Calculated properties

[LDA] Sb3Se2 (space group R-3m) (remark: without LO-TO splitting): highest optical phonon frequency at Γ = 173 1/cm
[CHGNet 0.3.0 (machine-learned potential)] T′-phase La2CuO4, -2.25% biaxial strain parallel to (100) (remark: without LO-TO splitting): highest optical phonon frequency at Γ = 429 1/cm [experiment: unstrained La2CuO4 (Cmce): highest zone-centre phonon 684 cm⁻¹ (10 K, infrared reflectance with Kramers-Kronig analysis)]
[HSE06] Zr6NiGa2 (space group P-62m) (remark: without LO-TO splitting): highest optical phonon frequency at Γ = 222 1/cm
[Stillinger-Weber (force field)] CdZn4SeTe4 (space group R3m) (remark: without LO-TO splitting): highest optical phonon frequency at Γ = 299 1/cm
[SevenNet-l3i5 (machine-learned potential)] LaCuAuAg (space group R3m) (remark: without LO-TO splitting): highest optical phonon frequency at Γ = 144 1/cm
[r2SCAN+D3(BJ)] Ga3TeSe2 (space group Cm), -0.5% biaxial strain parallel to (001) (remark: without LO-TO splitting): highest optical phonon frequency at Γ = 303 1/cm
[r2SCAN] HfTi2Zn3 (space group P4/mmm) (remark: without LO-TO splitting): highest optical phonon frequency at Γ = 249 1/cm
[r2SCAN] Cu3Sn (space group P63/mmc), -1.5% biaxial strain in the (11-20) plane (remark: without LO-TO splitting): highest optical phonon frequency at Γ = 237 1/cm
[PBEsol] ZnWN2 (space group P63mc) (remark: without LO-TO splitting): highest optical phonon frequency at Γ = 855 1/cm
[PBEsol] YCo3B2 (space group P6/mmm), at p = 20 GPa (remark: without LO-TO splitting): highest optical phonon frequency at Γ = 711 1/cm
[PBEsol] CsO3Cl (space group R3m) (remark: without LO-TO splitting): highest optical phonon frequency at Γ = 898 1/cm
[r2SCAN] La3O4Br (space group P4/mmm) (remark: without LO-TO splitting): highest optical phonon frequency at Γ = 521 1/cm